Simulation summary

crystal; space group; case; functional; remark; result; expt.
Au8SnSi; P-42m; -; vdW-DF3-opt1; doubtful: the cell and its end members may not have kept one structure; energy of mixing from Au4Si and Au4Sn in the I-42m structure 8.374 meV/atom; -
RbLaSnBr6; P312; +1% biaxial strain in the (11-20) plane; r2SCAN; -; strain normal to the (11-20) plane -1.106 %; -
Ga4AlSb2As3; R3m; -; PET-OMat-S (machine-learned potential); -; bulk modulus 52 GPa; -
SiGe; P4322; +1.2% uniaxial strain along [001]; WC; -; "energy relative to the unstrained cell 1.058 meV/atom; uniaxial stress, positive in tension 1.298 GPa"; -
AuZn2Al; I-4m2; -; PET-OMat-S (machine-learned potential); -; lowest optical phonon at the zone centre (negative if imaginary) 95.04 cm⁻¹; -
Ti2Pd3; C2/m; -; SG4; -; formation energy -0.6 eV/atom; -
CdHg4Se5; Imm2; -; PBEsol; -; formation energy -0.3 eV/atom; -
Sr2AgAl; Amm2; -; PBEsol; -; formation energy -0.2 eV/atom; -
InNH2; P3m1; -; HSE06+D3(BJ); -; calculated smallest direct gap 3.110 eV; -
LiRhO2; R3m; -; r2SCAN; -; calculated smallest direct gap 1.677 eV; -
Ca2Pd2Mg; Immm; -; r2SCAN; -; "electron-phonon coupling constant λ 0.169; electrons' mean free path at 300 K 20.71 nm"; -
W2MoSi; P42/mmc; -; PET-OMAD-S (machine-learned potential); -; "elastic constant C44 104.9 GPa; Poisson's ratio (Hill average) 0.291; longitudinal speed of sound in a polycrystal 5.566 km/s; transverse speed of sound in a polycrystal 3.021 km/s; elastic Debye temperature 410.5 K"; -
V6PtMg; Pm-3; -; WC; -; calculated band gap 0.0 eV; -
Sb2S2Te; R-3m; -0.75% biaxial strain in the (0001) plane; r²SCAN+D3(BJ); -; volume 27 Å³/atom; -
Co4RuWSi4; Cmmm; -; HSE06; -; "density of states within about 0.4 eV of the Fermi level 0.497 states/eV per atom; shear modulus (Hill average) 53.78 GPa; Young's modulus (Hill average) 150.2 GPa; highest zone-centre vibration of the computed cell 541.3 cm⁻¹; Poisson's ratio (Hill average) 0.396; longitudinal speed of sound in a polycrystal 5.963 km/s"; -
SrPdSi3; I4mm; -; HSE06; -; formation energy -0.5 eV/atom; -
CdI2-type silicon disulfide; -; -; rev-vdW-DF2; -; volume 18 Å³/atom; SiS2 (I-42d): volume 21.34 Å³/atom (diffraction)
In3Ga4Sb7; R3m; -; PBEsol; -; volume 31 Å³/atom; -
LiN3 (lithium azide); I4/mcm; -; RPA@r²SCAN; -; formation energy 0.1 eV/atom; LiN3 (C2/m): formation enthalpy 10.8 kJ/mol (298 K)
Ba2Ag5LaSe5S; Cm; -0.5% biaxial strain in the (010) plane; PBEsol; -; lowest optical phonon at the zone centre (negative if imaginary) 34.67 cm⁻¹; -
RuCoPbO6; P312; at 4 GPa; PBEsol; doubtful; lowest optical phonon at the zone centre (negative if imaginary) 65.25 cm⁻¹; -
Pd2AsTe; P-6m2; -; r2SCAN; -; "density of states within about 0.2 eV of the Fermi level 0.501 states/eV per atom; mean Fermi velocity 5.860 10⁵ m/s; Drude plasma energy (mean over directions) 5.817 eV; Drude plasma energy (in the basal plane) 5.638 eV; Drude plasma energy (along c) 6.160 eV; resistivity times mean free path, ρλ (mean over directions) 10.95 10⁻¹⁶ Ω m²"; -
FeWF6; Fm-3m; -; HLE17; -; largest spin moment on one atom 3.870 μB; -
TiS (titanium monosulfide); P-6m2; +2.25% shear strain between [1-100] and [0001]; PBEsol; without LO-TO splitting; highest zone-center phonon 397 cm-1; -
EuFCl; P4/nmm; -; PBEsol+U; -; largest spin moment on one atom 6.747 μB; -
AgCd2GaO4; Pmn21; -; LDA; doubtful: it includes the strain energy of another functional's geometry; formation energy -1.3 eV/atom; -
Sc2InC; R3m; -; r²SCAN+rVV10; -; volume 18 Å³/atom; -
Mn3Pd2; P4/mmm; -; r2SCAN; "not the ground state; doubtful: it relaxed to a cell whose proportions differ from the given one's by over 8%"; formation energy -0.3 eV/atom; -
PdPbBr6; R-3m; -; r2SCAN; -; lowest optical phonon at the zone centre (negative if imaginary) -36.12 cm⁻¹; -
Lu4N2TeSSe; Cm; -; r2SCAN; doubtful; hole mass (harmonic mean over directions) 0.438 m_e; -
Nb3WMo4; P4/mmm; -; PET-MAD-S 1.6 (machine-learned potential); -; formation energy -0.1 eV/atom; -
CuSO4 (copper sulfate); I-4; -; PBEsol; -; formation energy -1.1 eV/atom; CuSO4 (Pnma): formation enthalpy -184 kcal/mol (298 K, anhydrous crystalline)